Computed values

With PBEsol, we obtain for a (010)-oriented surface of PtNiGe2 (platinum nickel germanide) [P2_1/m] (5.4 Å thick film) a surface energy γ of 1.5 J/m2.
Calculations on a neutral missing indium atom in Ba4In2S5Te2 [P4/mbm] (calculated in a cell of 26 atoms) with LDA (remark: doubtful) yield a net μ_spin per cell of 0.480 μ_B and a largest on-site spin moment of 0.206 μ_B.
With PBEsol, we obtain for intermetallic Li2AgPb [F-43m] a volume per atom of 18 Å³/atom. Experiment gives Li2AgPb (F-43m) a volume of 18.61 Å³/atom (diffraction).
With PW91, we obtain for FeNiO2 (iron nickel oxide) [P4/mmm] (remark: doubtful) a density of states within about 0.4 eV of the Fermi energy of 0.863 states/eV per atom and a degree of spin polarisation around EF of -77.89 %.
Calculations on TiNb3Mo2C3 (titanium niobium molybdenum carbide) [P3m1] with MACE-MPA-0 (machine-learned potential) yield a second-order elastic constant C44 of 48.53 GPa and a Poisson's ratio (Hill) of 0.354.
With LDA, we obtain for a (0001)-oriented surface of intermetallic Au3Mg2 [P-3m1] (5.6 Å thick film) an E_vac − EF of 4.1 eV.
Calculations on GeS2Se2Sn [P2/m] with r2SCAN+D3(BJ) (remark: doubtful: it includes the strain energy of another functional's geometry) yield a formation enthalpy of -0.4 eV per atom.
Calculations on a carbon-on-nitrogen substitution (4-fold site) in magnesium silicon nitride [P3m1] (1-in-18 replacement) with PBEsol yield a net μ_spin per cell of 1 μ_B and a largest on-site spin moment of 0.322 μ_B.
With PET-MAD-S 1.6 (machine-learned potential), we obtain for Al5As3Sb2 [Cm] a formation enthalpy of -0.4 eV per atom.
Calculations on Ta substituting for Nb (site 1 of 6) in Nb2CN [P3m1] (5.56% Ta) with PBE yield a density of states within about 0.4 eV of the Fermi energy of 0.401 states/eV per atom.
With PBE, we obtain for a (100)-oriented surface of tetragonal zirconium oxysulfide [P4/nmm] (19.9 Å thick film) an electron affinity (EA) of 4.8 eV.
With PBEsol, we obtain for intermetallic CoCuAl [F-43m] (remark: doubtful: two programs disagree under PBEsol) a largest on-site spin moment of 0.644 μ_B.
With PBE+D4, we obtain for the (110) surface of zinc-blende AlAs [F-43m] (16.2 Å film) (remark: doubtful: it includes the strain energy of another functional's geometry) a surface energy γ of 0.9 J/m2.
With PBEsol, we obtain for C38-type manganese aluminum germanide a density of states within about 0.2 eV of the Fermi energy of 0.563 states/eV per atom, a degree of spin polarisation around EF of -36.10 % and a largest on-site spin moment of 1.818 μ_B. Experimentally, it has an ordered moment of 1.4 μB (powder, for Mn, neutron diffraction).
Calculations on a (11-20)-oriented surface of CaZn2Sb2 (calcium zinc antimonide) [P-3m1] (8.8 Å thick film) with PBEsol yield an electron affinity (EA) of 3.3 eV.
With PBEsol, we obtain for an arsenic-on-sulfur substitution (5-fold site) in Ba2CuHgS4 (barium copper mercury sulfide) [P4/mmm] (1-in-16 replacement) a substitution energy of 2.0 eV.
Calculations on InGa2AlO6 [Cm] with SevenNet-0 (machine-learned potential) yield a bulk modulus B of 145 GPa.
Calculations on HgTe [F-43m] with PBEsol yield a volume per atom of 35 Å³/atom. In the lab, HgTe (F-43m) shows a volume of 34.01 Å³/atom (diffraction).
Calculations on WMoO6 [Pmn21] with PBE yield a harmonic mean of the directional hole effective masses of 1.795 m_e.
With revPBE, we obtain for ScAlN2 [P4/mmm] (remark: doubtful: it includes the strain energy of another functional's geometry) an excess enthalpy over a mechanical mixture of Fm-3m ScN and Fm-3m AlN of 183.0 meV/atom.
With PBEsol, we obtain for a (010)-oriented surface of intermetallic Ru3NiPt2Al6 [Cmmm] (12.8 Å thick film) an E_vac − EF of 4.9 eV.
With PBE, we obtain for a (11-20)-oriented surface of Al3AsP2 [P3m1] (5.9 Å thick film) a valence band maximum below the vacuum level of 5.5 eV.
Calculations on MgZnSe2 [P63mc] with HSE06@PBE yield a theoretical band-gap energy of 2.5 eV.
With r2SCAN+D4, we obtain for a (100)-oriented surface of AsGaIn2Sb2 [Imm2] (8.8 Å thick film) a valence band maximum below the vacuum level of 4.8 eV.